HSE06 predicts that GeSiC (space group Imm2) (uniaxial [100] strain of +3%, laterally clamped) has a ΔE vs. the undeformed cell of 11.86 meV atom⁻¹ and a uniaxial normal stress (compression negative) of 8.695 GPa. r2SCAN predicts that Cd2SeTe (space group R3m) (remark: without LO-TO splitting) has a highest optical phonon frequency at Γ of 188 cm^-1. r2SCAN+rVV10 gives PbSnTe₂ (space group R3̄m) a computed minimum direct band gap of 0.493 eV. r2SCAN predicts that CaTe₂ (space group I4/mcm) (remark: without LO-TO splitting) has a highest optical phonon frequency at Γ of 183 cm^-1. HSE06 gives GaAlInBP4 (space group Pm) a volume per atom of 19 Å³ per atom. PBEsol gives HfPbGe₂O₈ (space group Cmmm) an effective mass of electrons of 0.23 m₀. r2SCAN predicts that Ag₂CdSnS₄ (space group Pm) (uniaxial [100] strain of +4.5%) has a ΔE vs. the undeformed cell of 8.419 meV atom⁻¹ and a uniaxial normal stress (compression negative) of 2.499 GPa. PBEsol predicts that K4Cu4SeS3 (space group Imm2) has a v_L (polycrystal) of 4.708 km s⁻¹, a polycrystalline transverse sound velocity of 2.735 km s⁻¹ and a Θ_D (elastic) of 324.2 K. SCAN0 predicts that CsRbHOCl (space group P1) has a computed band gap E_g of 5.8 eV. rVV10 gives 1T-ZrTe₂ (uniaxial [112̄0] strain of +3%, laterally clamped) (remark: without LO-TO splitting) a highest optical phonon frequency at Γ of 197 cm^-1. r2SCAN-L gives ordered GeSe₀.₅S₀.₅ (space group Pmc2₁) (remark: doubtful: it includes the strain energy of another functional's geometry) a heat of formation of -0.3 eV per atom. PBEsol predicts that SrMgAg₂Si₂ (space group C2/m) has a computed band gap E_g of 0.0 eV. optB88-vdW predicts that Nb₇Cr (space group Cmmm) has a volume per atom of 17 Å³ per atom. r2SCAN gives MnIr₅ (space group Cmmm) a lowest zone-center optical phonon frequency (negative if imaginary) of 119.2 cm^-1. PBEsol predicts that K₂CsI₂Br (space group Immm) has a harmonic mean of the directional hole effective masses of 1.117 m₀, an isotropic shear modulus μ (Hill approximation) of 5.81 GPa, a modulus of elasticity (Hill average) of 14.99 GPa, a Poisson's ratio (Voigt–Reuss–Hill average) of 0.289 and a v_L (polycrystal) of 2.397 km s⁻¹. PBEsol gives Sc₂ZnIn (space group P4/mmm) a density of electronic states g(E) within roughly 0.4 eV on either side of the Fermi level of 0.689 states/eV per atom. PBEsol predicts that ordered GaSb₀.₃₇₅As₀.₆₂₅ (space group I4̄m2) has a maximum zone-centre vibrational frequency of the computational cell of 245.1 cm^-1 and an excess enthalpy over a mechanical mixture of F4̄3m GaAs and F4̄3m GaSb of 31.35 meV atom⁻¹. PBEsol+SOC predicts that ZrPd (space group P4/nmm) (remark: without LO-TO splitting) has a highest optical phonon frequency at Γ of 211 cm^-1. As measured, unstrained TiB2 (P6/mmm) has a volume of 8.59 Å³/atom (diffraction). r2SCAN predicts that AlB2-type TiB₂ (space group P6/mmm) ((101̄0) biaxial strain, ε = +1.2%) has a volume per atom of 9 Å³ per atom. r2SCAN gives CsK₂Br₃ (space group Immm) (at 6 gigapascals) a volume per atom of 32 Å³ per atom. LDA gives WHfS4 (space group P-6m2) a density of electronic states g(E) within roughly 0.2 eV on either side of the Fermi level of 0.212 states/eV per atom. vdW-DF-C09 predicts that Y2AuZnSi2 (space group P-6m2) has a lowest zone-center optical phonon frequency (negative if imaginary) of 54.99 cm^-1. HSE06 predicts that CsAcSeTe (space group R3m) (uniaxial [0001] strain of -0.8%) has a lowest zone-center optical phonon frequency (negative if imaginary) of 47.05 cm^-1. Experimentally, Cu2ZnGeS4 (I-4) has a band gap of 2.25 eV (single crystal, spectroscopic ellipsometry at room temperature). HSE06 gives kesterite-type Cu₂ZnGeS₄ a computed minimum direct band gap of 2.002 eV.